PET-OMat-S (machine-learned potential) run on Ge1 N8 Si5 (space group F-43m), uniaxial strain ∥ [111]: +0.8% finished: volume = 9 Å³ per atom
r2SCAN run on Al1 Ga1 In2 S4 (space group Cm) finished: volume = 24 Å³ per atom
MACE-MPA-0 (machine-learned potential) run on Ca1 Co2 O6 (space group P-31m) (remark: doubtful: it relaxed to a cell whose proportions differ from the given one's by over 8%) finished: volume = 11 Å³ per atom
r2SCAN run on Sn2 Ta1 V1 (space group I4mm) finished: volume = 21 Å³ per atom
OFR2 run on In4 Ni1 Pd1 (space group P4/mmm) finished: volume = 20 Å³ per atom
r2SCAN run on Cd3 Hg1 S2 Te2 (space group P3m1) finished: volume = 30 Å³ per atom
PET-OMAD-S (machine-learned potential) run on H1 Rb1 Sn1 (space group Ama2) finished: volume = 29 Å³ per atom
MACE-MPA-0 (machine-learned potential) run on Ca1 Co2 Sb1 Si1 (space group I4mm), +1.2% (001) biaxial strain finished: volume = 17 Å³ per atom
TM run on Sc2 Se1 (space group P4/nmm) finished: volume = 22 Å³ per atom
EAM (force field) run on Au3 Cu1 (space group I4/mmm) finished: volume = 16 Å³ per atom [measured: Au3 Cu1 (Pm-3m): volume 15.58 Å³/atom (diffraction)]
GAM run on B3 Ga1 P4 (space group Cm) finished: volume = 14 Å³ per atom
rVV10 run on Br1 Ca2 Cl1 O2 (space group C2/m) finished: volume = 21 Å³ per atom
LDA run on C4 Si1 Ta1 V2 (space group P3m1) finished: volume = 11 Å³ per atom
AM05 run on Al2 Nb1 (space group Cmmm) finished: volume = 16 Å³ per atom
BLYP run on Ba1 Cu1 Ir1 Ni1 (space group R3m) finished: volume = 23 Å³ per atom
N12 run on Al3 As4 Ga1 In2 P2 (space group Cm), P = 3 GPa finished: volume = 22 Å³ per atom
HSE12s run on Co2 Ru1 W1 (space group P4/mmm) finished: volume = 12 Å³ per atom
BLYP run on Al1 In1 P2 (space group P-4m2), P = 2 GPa finished: volume = 24 Å³ per atom
HISS run on Er1 Rb1 Te2 (space group R-3m) finished: volume = 37 Å³ per atom
r2SCAN run on O6 Ru2 Sr1 (space group P-31m), +1.6% (10-10) biaxial strain finished: volume = 14 Å³ per atom
HSE06 run on L12 TiIr₃, P = 2 GPa finished: volume = 14 Å³ per atom [measured: TiIr3 (Pm-3m) at ambient pressure: volume 14.36 Å³/atom (diffraction)]
r2SCAN+SOC run on Al2 Cu1 Mo5 (space group P-4m2) finished: volume = 15 Å³ per atom
WC run on Au1 Na3 O1 (space group Pm-3m), +2% (001) biaxial strain finished: volume = 19 Å³ per atom
PET-MAD-S 1.6 (machine-learned potential) run on In1 Pt2 Te3 (space group P-3m1) finished: volume = 25 Å³ per atom